First-principles data

We ran r²SCAN on TiNpU (P$\bar{6}$m2) and found that its volume is 18 Å³/atom.
When ordered K$_{1.5}$Na$_{1.5}$Ni$_2$O$_4$ (P1) is calculated with r²SCAN, the volume is 15 Å³/atom.
When AuSnTe (P213) is calculated with r2SCAN+rVV10, the volume is 26 Å³/atom.
We ran r2SCAN+rVV10 on In$_4$HgP$_4$S (R3m) and found that its volume is 26 Å³/atom.
When Zn$_2$GeTe$_4$ (I$\bar{4}$) is calculated with r2SCAN+rVV10, the volume is 30 Å³/atom.
When Pd3SnO8 (Pm) is calculated with r²SCAN, the volume is 11 Å³/atom.
When SnZnRu (Fdd2) is calculated with r²SCAN, the volume is 16 Å³/atom.
We ran r²SCAN on cubic barium fluoride (Fm$\bar{3}$m) and found that its volume is 20 Å³/atom. In the lab, BaF2 (Fm-3m) shows a volume of 19.86 Å³/atom (diffraction).
When Cd$_5$Pd$_5$Sb (I4mm) is calculated with r2SCAN+rVV10, the volume is 18 Å³/atom.
When Hf$_2$YRbO$_6$ (P2/m) is calculated with r2SCAN0, the volume is 18 Å³/atom.
When B9C2N9 (R3m) is calculated with r²SCAN, the volume is 6 Å³/atom.
When Zr$_8$Pb$_{16}$Ba$_9$O$_{25}$Se$_2$S$_{14}$ (I4/mmm) is calculated with r²SCAN, the volume is 20 Å³/atom.
We ran r²SCAN on Pb$_3$Th$_5$B (P6$_3$/mcm) and found that its volume is 29 Å³/atom.
When Pd$_6$TiSc (Fm$\bar{3}$m) is calculated with r²SCAN, the volume is 15 Å³/atom.
We ran r2SCAN+rVV10 on In3SnO6 (Ia-3) and found that its volume is 13 Å³/atom.
We ran r²SCAN on Nb$_2$Ti (P$\bar{3}$m1) and found that its volume is 18 Å³/atom.
When GaZn$_2$AgTe$_4$ (I$\bar{4}$2m) is calculated with r²SCAN, the volume is 30 Å³/atom.
When LuScO$_3$ (lutetium scandate) (P6$_3$cm) is calculated with r²SCAN, the volume is 13 Å³/atom.
We ran HSE on Al$_2$O$_3$ (alumina) (Pnma) and found that its volume is 9 Å³/atom. When Al2O3 (R-3c) is measured, the volume is 8.50 Å³/atom (diffraction).
We ran r²SCAN on Hf$_2$MgLuN$_4$ (Imma) and found that its volume is 12 Å³/atom.
We ran r2SCAN+U on Mg4VO5 (C2/m) and found that its volume is 9 Å³/atom.
We ran r²SCAN on Ir$_2$SrO$_4$ (Pnma) and found that its volume is 12 Å³/atom.
We ran r²SCAN on BeGeP$_2$ (Pmma) and found that its volume is 18 Å³/atom.
We ran r²SCAN on HgMg$_2$Te$_3$ (Fdd2) and found that its volume is 34 Å³/atom.